Compound  Space group  Method  Result  measured
Hf2N2S  Immm  Boltzmann equation in r²SCAN+rVV10  share of the lattice thermal conductivity that is tunnelling between modes at 300 K by the Boltzmann equation in r2SCAN 0.75 %; ratio of the best direction's lattice thermal conductivity to the worst's at 300 K by the Boltzmann equation in r2SCAN 2.32; lattice thermal conductivity in its worst direction at 300 K by the Boltzmann equation in r2SCAN 8.41 W/(m K); mean width of the phonons, as a share of their frequency, at 300 K by the Boltzmann equation in r2SCAN 1.61 %; mean lattice thermal conductivity at 300 K by the Boltzmann equation in r2SCAN 15.31 W/(m K)  -
Cd₄Te₂SeS  No. 121  Boltzmann equation in r²SCAN+rVV10  share of the lattice thermal conductivity that is tunnelling between modes at 300 K by the Boltzmann equation in r2SCAN 2.98 %; ratio of the best direction's lattice thermal conductivity to the worst's at 300 K by the Boltzmann equation in r2SCAN 1.19; lattice thermal conductivity in its worst direction at 300 K by the Boltzmann equation in r2SCAN 2.93 W/(m K); mean width of the phonons, as a share of their frequency, at 300 K by the Boltzmann equation in r2SCAN 2.79 %; mean lattice thermal conductivity in r2SCAN with dispersion forces at 300 K 3.31 W/(m K)  -
AsCu<sub>3</sub>SSe<sub>3</sub>  Cm, No. 8  Boltzmann equation in r²SCAN  share of the lattice thermal conductivity that is tunnelling between modes at 300 K by the Boltzmann equation in r2SCAN 2.90 %; mean width of the phonons, as a share of their frequency, at 300 K by the Boltzmann equation in r2SCAN 3.32 %  -
Al<sub>2</sub>O<sub>12</sub>Sn<sub>4</sub>  P-1, No. 2  Boltzmann equation in r²SCAN+rVV10  share of the lattice thermal conductivity that is tunnelling between modes at 300 K by the Boltzmann equation in r2SCAN 12.18 %; ratio of the best direction's lattice thermal conductivity to the worst's at 300 K by the Boltzmann equation in r2SCAN 1.72; lattice thermal conductivity in its worst direction at 300 K by the Boltzmann equation in r2SCAN 2.47 W/(m K); mean width of the phonons, as a share of their frequency, at 300 K by the Boltzmann equation in r2SCAN 2.24 %; mean lattice thermal conductivity at 300 K by the Boltzmann equation in r2SCAN 3.15 W/(m K); mean lattice thermal conductivity in r2SCAN with dispersion forces at 300 K in grains of 20 nm 2.04 W/(m K)  -
calcium zirconium oxide (Ca<sub>2</sub>ZrO<sub>4</sub>)  Pbam, No. 55  Boltzmann equation in r²SCAN  share of the lattice thermal conductivity that is tunnelling between modes at 300 K by the Boltzmann equation in r2SCAN 5.11 %; ratio of the best direction's lattice thermal conductivity to the worst's at 300 K by the Boltzmann equation in r2SCAN 2.07; lattice thermal conductivity in its worst direction at 300 K by the Boltzmann equation in r2SCAN 6.44 W/(m K); mean width of the phonons, as a share of their frequency, at 300 K by the Boltzmann equation in r2SCAN 2.01 %; mean lattice thermal conductivity in r2SCAN at 300 K 8.86 W/(m K)  -
vanadium oxide (V<sub>8</sub>O)  P4<sub>2</sub>/mnm, No. 136  Boltzmann equation in r²SCAN  share of the lattice thermal conductivity that is tunnelling between modes at 300 K by the Boltzmann equation in r2SCAN 1.34 %; mean width of the phonons, as a share of their frequency, at 300 K by the Boltzmann equation in r2SCAN 0.31 %  -
AsGaO<sub>4</sub>  P2<sub>1</sub>/c, No. 14  Boltzmann equation in r²SCAN  share of the lattice thermal conductivity that is tunnelling between modes at 300 K by the Boltzmann equation in r2SCAN 1.85 %; ratio of the best direction's lattice thermal conductivity to the worst's at 300 K by the Boltzmann equation in r2SCAN 1.48; lattice thermal conductivity in r2SCAN at 300 K in the worst direction 19.9 W/(m K); mean width of the phonons, as a share of their frequency, at 300 K by the Boltzmann equation in r2SCAN 1.09 %; mean lattice thermal conductivity at 300 K by the Boltzmann equation in r2SCAN 23.09 W/(m K)  -
CdCu<sub>2</sub>PbSTe<sub>3</sub>  Cm, No. 8  Boltzmann equation in r²SCAN+rVV10  share of the lattice thermal conductivity that is tunnelling between modes at 300 K by the Boltzmann equation in r2SCAN 2.70 %; mean width of the phonons, as a share of their frequency, in r2SCAN with dispersion forces at 300 K 2.4 %  -
MoO<sub>3</sub>-II  -  Boltzmann equation in r²SCAN+D4  share of the lattice thermal conductivity that is tunnelling between modes at 300 K by the Boltzmann equation in r2SCAN 3.10 %; mean lattice thermal conductivity at 300 K by the Boltzmann equation in r2SCAN 8.13 W/(m K); mean width of the phonons, as a share of their frequency, in r2SCAN with dispersion forces at 300 K 2.1 %; lattice thermal conductivity in its worst direction at 300 K by the Boltzmann equation in r2SCAN 2.23 W/(m K); ratio of the lattice thermal conductivity in r2SCAN with dispersion forces at 300 K in the best direction to that in the worst 5.73  -
HgCd4Te5  R3m  Boltzmann equation in r²SCAN+rVV10  share of the lattice thermal conductivity that is tunnelling between modes at 300 K by the Boltzmann equation in r2SCAN 8.00 %; ratio of the best direction's lattice thermal conductivity to the worst's at 300 K by the Boltzmann equation in r2SCAN 1.48; lattice thermal conductivity in its worst direction at 300 K by the Boltzmann equation in r2SCAN 0.99 W/(m K); mean width of the phonons, as a share of their frequency, at 300 K by the Boltzmann equation in r2SCAN 4.70 %; mean lattice thermal conductivity at 300 K by the Boltzmann equation in r2SCAN 1.30 W/(m K)  -
Lu2GeO5  C2/c  Boltzmann equation in r²SCAN  share of the lattice thermal conductivity that is tunnelling between modes at 300 K by the Boltzmann equation in r2SCAN 16.12 %; ratio of the best direction's lattice thermal conductivity to the worst's at 300 K by the Boltzmann equation in r2SCAN 1.23; lattice thermal conductivity in r2SCAN at 300 K in the worst direction 2.29 W/(m K); mean width of the phonons, as a share of their frequency, at 300 K by the Boltzmann equation in r2SCAN 2.32 %; mean lattice thermal conductivity at 300 K by the Boltzmann equation in r2SCAN 2.59 W/(m K)  -
calcium manganese phosphide (CaMn<sub>2</sub>P<sub>2</sub>)  P-3m1, No. 164  Boltzmann equation in r²SCAN  share of the lattice thermal conductivity that is tunnelling between modes at 300 K by the Boltzmann equation in r2SCAN 0.95 %; mean width of the phonons, as a share of their frequency, at 300 K by the Boltzmann equation in r2SCAN 1.25 %  -
neodymium scandium telluride (NdScTe<sub>3</sub>)  Cmcm, No. 63  Boltzmann equation in r²SCAN+rVV10  share of the lattice thermal conductivity that is tunnelling between modes at 300 K by the Boltzmann equation in r2SCAN 5.33 %; mean width of the phonons, as a share of their frequency, at 300 K by the Boltzmann equation in r2SCAN 1.69 %  -
GeO<sub>5</sub>SrZr  C2/c, No. 15  Boltzmann equation in r²SCAN  share of the lattice thermal conductivity that is tunnelling between modes at 300 K by the Boltzmann equation in r2SCAN 21.86 %; ratio of the best direction's lattice thermal conductivity to the worst's at 300 K by the Boltzmann equation in r2SCAN 1.59; lattice thermal conductivity in its worst direction at 300 K by the Boltzmann equation in r2SCAN 1.94 W/(m K); mean width of the phonons, as a share of their frequency, in r2SCAN at 300 K 4.3 %; mean lattice thermal conductivity at 300 K by the Boltzmann equation in r2SCAN 2.37 W/(m K)  -
BPSi<sub>2</sub>  I-42d, No. 122  Boltzmann equation in r²SCAN+rVV10  share of the lattice thermal conductivity that is tunnelling between modes at 300 K by the Boltzmann equation in r2SCAN 0.00 %; ratio of the best direction's lattice thermal conductivity to the worst's at 300 K by the Boltzmann equation in r2SCAN 1.01; lattice thermal conductivity in its worst direction at 300 K by the Boltzmann equation in r2SCAN 163.01 W/(m K); mean width of the phonons, as a share of their frequency, at 300 K by the Boltzmann equation in r2SCAN 0.20 %; mean lattice thermal conductivity at 300 K by the Boltzmann equation in r2SCAN 163.76 W/(m K)  -
gadolinium tungsten oxide (Gd<sub>6</sub>WO<sub>12</sub>)  R-3, No. 148  Boltzmann equation in r²SCAN  share of the lattice thermal conductivity that is tunnelling between modes at 300 K by the Boltzmann equation in r2SCAN 11.02 %; mean width of the phonons, as a share of their frequency, in r2SCAN at 300 K 2.6 %  -
O<sub>2</sub>SeTb<sub>2</sub>  P-3m1, No. 164  Boltzmann equation in r²SCAN  share of the lattice thermal conductivity that is tunnelling between modes at 300 K by the Boltzmann equation in r2SCAN 0.63 %; ratio of the best direction's lattice thermal conductivity to the worst's at 300 K by the Boltzmann equation in r2SCAN 1.64; lattice thermal conductivity in its worst direction at 300 K by the Boltzmann equation in r2SCAN 10.62 W/(m K); mean width of the phonons, as a share of their frequency, at 300 K by the Boltzmann equation in r2SCAN 1.07 %; mean lattice thermal conductivity in r2SCAN at 300 K 15.2 W/(m K)  -
In4Se3  Pnnm  Boltzmann equation in r²SCAN+rVV10  share of the lattice thermal conductivity that is tunnelling between modes at 300 K by the Boltzmann equation in r2SCAN 16.13 %; ratio of the best direction's lattice thermal conductivity to the worst's at 300 K by the Boltzmann equation in r2SCAN 2.13; lattice thermal conductivity in its worst direction at 300 K by the Boltzmann equation in r2SCAN 0.56 W/(m K); mean width of the phonons, as a share of their frequency, at 300 K by the Boltzmann equation in r2SCAN 3.63 %; mean lattice thermal conductivity at 300 K by the Boltzmann equation in r2SCAN 0.81 W/(m K)  thermal conductivity = 0.84 W/(m K) (polycrystal, 323 K, less the electrons' part, laser flash)
Sm4PdO7  P-1  Boltzmann equation in r²SCAN  share of the lattice thermal conductivity that is tunnelling between modes at 300 K by the Boltzmann equation in r2SCAN 12.31 %; ratio of the best direction's lattice thermal conductivity to the worst's at 300 K by the Boltzmann equation in r2SCAN 1.30; lattice thermal conductivity in its worst direction at 300 K by the Boltzmann equation in r2SCAN 3.43 W/(m K); mean width of the phonons, as a share of their frequency, at 300 K by the Boltzmann equation in r2SCAN 2.44 %; mean lattice thermal conductivity in r2SCAN at 300 K 3.96 W/(m K)  -
magnesium manganese titanium oxide (MgMnTi<sub>2</sub>O<sub>6</sub>)  R3, No. 146  Boltzmann equation in r²SCAN  share of the lattice thermal conductivity that is tunnelling between modes at 300 K by the Boltzmann equation in r2SCAN 6.14 %; mean width of the phonons, as a share of their frequency, at 300 K by the Boltzmann equation in r2SCAN 2.22 %  -
bismuth titanium ruthenium oxide (BiTiRuO<sub>6</sub>)  P312, No. 149  Boltzmann equation in r²SCAN  share of the lattice thermal conductivity that is tunnelling between modes at 300 K by the Boltzmann equation in r2SCAN 15.33 %; mean width of the phonons, as a share of their frequency, at 300 K by the Boltzmann equation in r2SCAN 3.49 %  -
TbMoO4Cl  C2/m  Boltzmann equation in r²SCAN  share of the lattice thermal conductivity that is tunnelling between modes at 300 K by the Boltzmann equation in r2SCAN 15.94 %; ratio of the best direction's lattice thermal conductivity to the worst's at 300 K by the Boltzmann equation in r2SCAN 1.32; lattice thermal conductivity in its worst direction at 300 K by the Boltzmann equation in r2SCAN 1.82 W/(m K); mean width of the phonons, as a share of their frequency, at 300 K by the Boltzmann equation in r2SCAN 4.35 %; mean lattice thermal conductivity in r2SCAN at 300 K 2.04 W/(m K)  -
PbS  Pnma  Boltzmann equation in r²SCAN+rVV10  share of the lattice thermal conductivity that is tunnelling between modes at 300 K by the Boltzmann equation in r2SCAN 10.00 %; ratio of the best direction's lattice thermal conductivity to the worst's at 300 K by the Boltzmann equation in r2SCAN 2.80; lattice thermal conductivity in its worst direction at 300 K by the Boltzmann equation in r2SCAN 0.83 W/(m K); mean width of the phonons, as a share of their frequency, at 300 K by the Boltzmann equation in r2SCAN 5.20 %; mean lattice thermal conductivity at 300 K by the Boltzmann equation in r2SCAN 1.78 W/(m K)  PbS (Fm-3m): thermal conductivity = 2.12 W/(m K) (polycrystal, 300 K, less the electrons' part, laser flash)
Ag<sub>2</sub>GeHgTe<sub>4</sub>  I-4, No. 82  Boltzmann equation in r²SCAN  share of the lattice thermal conductivity that is tunnelling between modes at 300 K by the Boltzmann equation in r2SCAN 15.58 %; mean width of the phonons, as a share of their frequency, at 300 K by the Boltzmann equation in r2SCAN 6.78 %  -